Computed values

Compound & Symmetry & System & Functional & Calculated direct band gap [eV] & observed \\
\hline
cubic rubidium sulphide & - & under 2 GPa & GW (G0W0@PBEsol) & 4.365 & - \\
cubic diamond (carbon) & - & under 3 GPa & HSE06@PBE & 6.964 & C (diamond, Fd-3m) at ambient pressure: smallest direct gap = 7.0 eV (approximate, optical spectrum threshold) \\
cubic ordered In$_{0.25}$Al$_{0.75}$Sb & P$\bar{4}$3m, #215 & - & HSE06@PBE & 1.492 & - \\
tetragonal CdAs$_2$ (cadmium diarsenide) & I4$_1$22, #98 & (001) in-plane biaxial strain of -2.4%, no out-of-plane cell relaxation & PBEsol & 0.786 & - \\
B1 lithium chloride & - & +1.2% biaxial strain parallel to (001) & PBE & 6.175 & unstrained LiCl (rock salt, Fm-3m): band gap = 9.4 eV (mostly low-temperature values) \\
trigonal ordered In$_{0.5}$Al$_{0.5}$N & P3m1, #156 & - & PBEsol & 0.932 & In0.5Al0.5N (alloy, wurtzite, P63mc): optical gap = 2.56 eV (film, sputtered on sapphire, degenerate n-type 10^20-10^21 cm-3, Burstein-Moss shifted) \\
wurtzite cadmium(II) sulfide & P6$_3$mc, #186 & - & PBEsol & 1.093 & band gap = 2.4 eV (greenockite) \\
trigonal B$_3$As$_2$Sb & P3m1, #156 & - & revPBE & 1.643 & - \\
hexagonal Li$_3$As (lithium arsenide) & P6$_3$/mmc, #194 & in the unit cell of Li$_3$P & B3LYP & 3.479 & - \\
cubic BeTe (beryllium telluride) & F$\bar{4}$3m, #216 & +1.2% biaxial strain parallel to (110) & HSEsol & 4.258 & unstrained BeTe (zinc blende, F-43m): smallest direct gap = 4.1 eV (300 K, optical reflection) \\
antifluorite lithium sulphide & Fm$\bar{3}$m, #225 & under 5 GPa & HSE06@PBE & 5.985 & - \\
CdCl2-type CdBr2 & R-3m & -1.2% biaxial strain in the (0001) plane & HSE06@PBE & 3.994 & unstrained CdBr2 (R-3m): band gap = 4.5 eV \\
delafossite CuGaO2 & R-3m & - & HSE06 & 3.811 & CuGaO2 (Pna21): optical gap = 1.47 eV (at an unstated temperature, by diffuse reflectance, on a powder) \\
wurtzite AlN & P63mc & +1.2% uniaxial strain along [1-100] & PBEsol0 & 6.123 & unstrained AlN (adamantine, P63mc): band gap = 6.2 eV (300 K) \\
CdZnS2 & P-4m2 & - & WC & 1.302 & - \\
beta-cristobalite silicon dioxide & I$\bar{4}$2d, #122 & - & HSE06@PBE & 7.724 & SiO2 (P42/mnm): optical gap = 8.75 eV (single crystal, 290 K, optical absorption threshold) \\
AlBN2 & Cm & +1% biaxial strain in the (001) plane, other dimensions held & LDA & 3.383 & - \\
GaSb (gallium antimonide) & - & under 4 GPa & RPBE+D3 & 0.746 & GaSb (zincblende, F-43m) at ambient pressure: band gap = 0.81 eV (4 K) \\
rhombohedral YLiS$_2$ & R$\bar{3}$m, #166 & - & LDA & 2.713 & - \\
ZnO (zinc(II) oxide) & - & under 5 GPa & HSE06@PBE & 2.657 & ZnO (P63mc) at ambient pressure: band gap = 3.44 eV (0 K) \\
KNO3 & R3m & at 16 GPa & GW (G0W0@PBE) & 6.389 & - \\
ScAlN2 & P-4m2 & - & MS2 & 3.176 & - \\
rock-salt CaSe & Fm-3m & at 4 GPa & GW (G0W0@PBE) & 4.467 & CaSe (NaCl structure, Fm-3m) at ambient pressure: smallest direct gap = 4.9 eV (2 K, at X) \\
rhombohedral NaN$_3$ (sodium azide) & R$\bar{3}$m, #166 & - & PBEsol & 4.427 & - \\